Simulation summary

formula	space group	system	theory	remark	result	experimental value
Co4Pd	Immm	-	EAM (force field)	-	VRH shear modulus G 54.79 GPa; Young's modulus (Voigt–Reuss–Hill average) 148.8 GPa; highest Γ-point phonon frequency of the simulation cell 284.5 1/cm; ν_VRH 0.358; longitudinal sound speed in the polycrystalline material 5.128 km s⁻¹; speed of sound (shear waves, polycrystal) 2.410 km s⁻¹	-
chalcopyrite AgGaS2	I-42d	-	HSE06 hybrid DFT	-	computed band gap Eg 2.09 eV	band gap 2.7 eV (77 K, photoluminescence excitation)
NbTaV4	F-43m	-	OFR2	-	V/N 14.8 A^3/atom	-
SrO2 (strontium peroxide)	C2/c	-	G0W0+BSE	-	ground-state direct-exciton binding energy 2.900 eV; energy of the lowest optically active exciton 5.578 eV; index of refraction n at a wavelength of 589 nm accounting for electron-hole attraction 1.741	-
S2Se2VZn2	P-4	2:2 superlattice	SCAN	-	density of states N(E) averaged over approximately EF ± 0.4 eV 0.261 states/eV per atom; spin polarisation in the vicinity of the Fermi level 99.11 %; largest on-site spin moment 1.244 μB	-
Co2Ni3Pt	P3m1	-	DFT-LDA	-	total magnetic moment per atom 0.92 μ_B/atom	-
AsCdPPb	I2_12_12_1	1:1 superlattice	r2SCAN meta-GGA	-	computed band gap Eg 0.00 eV	-
Ba2Ge4InPt2Sn	P4mm	1:1 superlattice	r2SCAN meta-GGA	-	mass density 8.396 g/cm3; mean nearest-neighbour (NN) spacing 2.772 angstrom; lattice parameter a 4.715 angstrom; lattice parameter c 10.58 angstrom; mean Sn–neighbor distance (5 nearest neighbors) 2.818 angstrom; mean In–neighbor distance (5 nearest neighbors) 2.834 angstrom	-
SnSb	Pmma	1 + 1 superlattice	PBEsol+D3(BJ)	-	density of states N(E) averaged over approximately EF ± 0.4 eV 0.448 states/eV per atom	-
AgAuCa4N2	Amm2	1:1 superlattice	DFT (PBEsol)	-	V/N 19.4 A^3/atom	-
CPY10	R-3m	1:1 superlattice	DFT (PBEsol)	-	density of states N(E) averaged over approximately EF ± 0.4 eV 1.225 states/eV per atom	-
PtZn3	I4/mmm	-	optB88-vdW	-	density of states N(E) averaged over approximately EF ± 0.4 eV 0.237 states/eV per atom	-
YCoFeSiGe	Pmn21	2 + 2 superlattice	DFT (PBEsol)	-	computed band gap Eg 0.00 eV	-
Ag2AlGaO4	R-3m	1 + 1 superlattice	r²SCAN+D3(BJ)	-	enthalpy of formation -1.82 eV/atom	-
Ag6Cu4ScZr	Pmm2	1:1 superlattice	MACE-MPA-0 (machine-learned potential)	-	enthalpy of formation -0.05 eV/atom	-
Cu3Rh	I4/mmm	-	r2SCAN meta-GGA	-	density of states N(E) averaged over approximately EF ± 0.4 eV 0.747 states/eV per atom	-
LaYMgGa	P4mm	-	DFT (PBEsol)	-	density of states N(E) averaged over approximately EF ± 0.4 eV 0.810 states/eV per atom	-
Fe2MoTa4W	P4/mmm	2:2 superlattice	DFT (PBEsol)	-	density of states N(E) averaged over approximately EF ± 0.4 eV 0.720 states/eV per atom; spin polarisation in the vicinity of the Fermi level 17.45 %; local orbital moment on the most magnetic species 0.059 μB	-
Al2As2GaInSb2	P1	-	r²SCAN+D3(BJ)	doubtful: it includes the strain energy of another functional's geometry	enthalpy of formation -0.35 eV/atom	-
ZrNbGa	P4/nmm	-	DFT (PBEsol)	-	density of states N(E) averaged over approximately EF ± 0.4 eV 0.807 states/eV per atom	-
Cu2GaInO4	R-3m	1:1 superlattice	SevenNet-0 (machine-learned potential)	-	V/N 12.8 A^3/atom	-
In2Cu5Ir5	P2/m	1 + 1 superlattice	MS-PBEl	-	density of states N(E) averaged over approximately EF ± 0.4 eV 1.086 states/eV per atom	-
Cu2GeNi2SiSr2	P3m1	1:1 superlattice	DFT (PBEsol)	-	density of states N(E) averaged over approximately EF ± 0.4 eV 0.483 states/eV per atom	-
NdGa2Sb	P4/mmm	-	DFT (PBEsol)	-	V/N 21.6 A^3/atom	-
NaPoSSe	I-4m2	1:1 superlattice	PET-MAD-S 1.6 (machine-learned potential)	-	incompressibility 45 GPa	-
FeHf6Se2	P-62m	-	SCAN+rVV10	-	enthalpy of formation -0.62 eV/atom	-
Ge2SeTe	-	sheet, two layers, turned 180°, Se over Te	mTASK	doubtful	CBM depth below vacuum 2.69 eV	-
VMoC2	P3m1	4 + 4 superlattice	DFT (PBEsol)	doubtful	largest on-site spin moment 0.000 μB; spin polarisation in the vicinity of the Fermi level 2.53 %	-
TiGaRuIr	P3m1	3 + 3 superlattice	vdW-DF2	-	density of states N(E) averaged over approximately EF ± 0.4 eV 0.389 states/eV per atom	-
Pb2CdSnSe2S2	Pm	1 + 1 superlattice	r2SCAN meta-GGA	-	mean Se–neighbor distance (6 nearest neighbors) 2.999 angstrom; mean S–neighbor distance (6 nearest neighbors) 2.921 angstrom	-
NbMoRu2Co2	P-6m2	1 + 1 superlattice	LAK	doubtful: the average over energy may be far from the value at the Fermi level itself, and can even change the other way	density of states N(E) averaged over approximately EF ± 0.4 eV 0.626 states/eV per atom	-
CoRhZr4	P4/nmm	2:2 superlattice	PBEsol+DMFT	-	largest lasting magnetic moment of any d shell in the paramagnetic regime 0.661 μB; max. d-shell μ_inst 1.551 μB; ratio of the quasiparticle effective mass to the band mass 1.479	-